First-principles data

Formula, Space group, Theory, Calculated band gap [eV], observed
potassium tetratitanate, No. 12, hybrid DFT (HSE06), 4.92, band gap 3.54 eV (optical absorption edge)
β-BFO, -, r2SCAN+rVV10, 1.56, -
Mg4Cu8BiGe4Te15, No. 8, HSEsol, 0.00, -
Nb8MgSr15O24N8, No. 8, G0W0 with spin-orbit coupling, 1.76, -